First-principles data

crystal & space group & case & experimental value & method & remark & result \\
\hline
Nb-Ir-Al compound NbIrAl$_{2}$ & I-4m2, no. 119 & - & - & PBEsol & - & density of states N(E) averaged over approximately E$_{F}$ ± 0.2 eV 0.647 states/eV per atom; Fermi velocity averaged over the Fermi surface 3.249 10⁵ m/s \\
beta-Si$_{3}$N$_{4}$ & P6$_{3}$/m, no. 176 & - & formation enthalpy = -828 kJ/mol (powder, 298.15 K, fluorine combustion calorimetry) & PBEsol & - & E$_{form}$ -1.3 eV/atom \\
niobium iron cobalt silicide NbFeCoSi & F-43m, no. 216 & -1.5% axial strain in the [110] direction & - & PBEsol & - & ρ$_{calc}$ 8.059 g/cm3; mean nearest-neighbour (NN) spacing 2.490 Å; d$_{min}$(Fe–first shell) 2.490 Å; maximum distance from Fe to its first-shell neighbors 2.527 Å; average strain perpendicular to the loading direction 0.539 % \\
TaNb$_{3}$Si$_{3}$Ge & Pm, no. 6 & - & - & r2SCAN & - & density of states N(E) averaged over approximately E$_{F}$ ± 0.2 eV 0.359 states/eV per atom \\
ScGaN2 & C2/m & +3% biaxial strain in the (001) plane, other dimensions held & - & LDA & - & energy difference ΔE with respect to the unstrained lattice 28.65 meV/atom; average in-plane stress (tensile positive) 13.95 GPa \\
zirconium molybdenum iron germanide ZrMo$_{3}$Fe$_{3}$Ge$_{6}$ & Cmm2, no. 35 & +3.6% [010]/[100] shear strain & - & PBE & not the ground state & mean nearest-neighbour (NN) spacing 2.603 Å; d$_{min}$(Ge–first shell) 2.544 Å; maximum distance from Ge to its first-shell neighbors 2.892 Å \\
strontium lead oxide SrPbO$_{3}$ & P3m1, no. 156 & - & SrPbO3 (Pnma): volume = 14.54 Å³/atom (diffraction) & PBE & - & average volume per atom 15 Å³/atom \\
SrFBr & P4/nmm, no. 129 & keeping the SrFCl lattice & - & r2SCAN & - & hole conductivity effective mass (directional harmonic mean) 1.097 m0 \\
rock-salt TaC & - & - & - & r2SCAN & - & density of states N(E) averaged over approximately E$_{F}$ ± 0.2 eV 0.305 states/eV per atom; Fermi velocity averaged over the Fermi surface 9.961 10⁵ m/s \\
RbSr$_{3}$AsSe$_{2}$ & P4/mmm, no. 123 & -1% (001) biaxial strain & - & PBEsol & - & average volume per atom 35 Å³/atom \\
WS2 & P63/mmc & +4.5% uniaxial strain along [1-100] & - & LDA & - & frequency of the lowest Γ-point optical mode (negative values denote imaginary frequencies) 29.85 1/cm \\
NiWO4 & P2/c & spins alternating (001) planes & NiWO4 (P2/c): volume = 10.65 Å³/atom (diffraction) & PBE & - & average volume per atom 11 Å³/atom \\
lead hafnium oxide PbHfO$_{3}$ & R3m, no. 160 & +1% (0001) biaxial strain & unstrained PbHfO3 (Pbam): volume = 14.12 Å³/atom (diffraction) & PBE & - & average volume per atom 15 Å³/atom \\
vanadium rhodium cobalt germanide V$_{2}$RhCoGe$_{2}$ & Pmn2$_{1}$, no. 31 & - & - & PBE & - & density of states N(E) averaged over approximately E$_{F}$ ± 0.4 eV 0.997 states/eV per atom \\
Pt3TeS2Se3 & - & sheet & - & rSCAN & - & electron affinity (EA) 4.4 eV \\
ZnGeCl$_{6}$ & - & two-dimensional (2D) nanosheet & - & PBE & - & mean nearest-neighbour (NN) spacing 2.354 Å; vertical distance between the top and bottom atoms 2.723 Å; lattice parameter along the a axis 6.192 Å; Cl-site bond length averaged over the 2 nearest neighbours 2.408 Å \\
cobalt silver aluminum phosphide Co$_{2}$Ag$_{2}$AlP & P3m1, no. 156 & - & - & SevenNet-l3i5 (machine-learned potential) & - & frequency of the lowest Γ-point optical mode (negative values denote imaginary frequencies) 87.77 1/cm \\
indium aluminum nitride In$_{3}$AlN$_{4}$ & C2/m, no. 12 & under uniaxial strain of +2% in the [001] direction, other dimensions fixed & - & rev-vdW-DF2 & - & calculated bandgap 0.5 eV \\
GeSi$_{3}$ & Imm2, no. 44 & +1.5% (010) biaxial strain & - & PBE & - & frequency of the lowest Γ-point optical mode (negative values denote imaginary frequencies) 80.16 1/cm \\
anti-CdI2-type Ti$_{2}$O & - & +0.5% (0001) biaxial strain & - & GFN1-xTB (tight binding) & - & density of states N(E) averaged over approximately E$_{F}$ ± 0.2 eV 2.056 states/eV per atom; Fermi velocity averaged over the Fermi surface 0.816 10⁵ m/s; energy difference ΔE with respect to the unstrained lattice 0.636 meV/atom; average in-plane stress (tensile positive) 1.263 GPa \\
GeSi$_{7}$ & R3m, no. 160 & - & - & PBEsol & - & hole conductivity effective mass (directional harmonic mean) 0.200 m0 \\
cubic BN & - & -1% (001) biaxial strain & BN (hexagonal (h-BN), P63/mmc): smallest direct gap = 6.45 eV (film, doped, 300 K, photocurrent excitation spectroscopy) & mBJ & - & calculated E$_{g}$^dir 10.26 eV \\
barium strontium titanium oxide BaSrTi$_{2}$O$_{6}$ & I4mm, no. 107 & -1% axial strain in the [100] direction & - & PBEsol & - & c 8.000 Å; ρ$_{calc}$ 5.635 g/cm3; mean nearest-neighbour (NN) spacing 2.076 Å; d$_{min}$(Ba–first shell) 2.755 Å; maximum distance from Ba to its first-shell neighbors 2.844 Å; average strain perpendicular to the loading direction 0.322 % \\
platinum sulfide PtS & P4$_{2}$/mmc, no. 131 & +0.75% (001) biaxial strain & unstrained PtS (P42/mmc): optical gap = 1.4 eV (at an unstated temperature, by diffuse reflectance) & PBE0@PBE & - & calculated E$_{g}$^dir 2.433 eV \\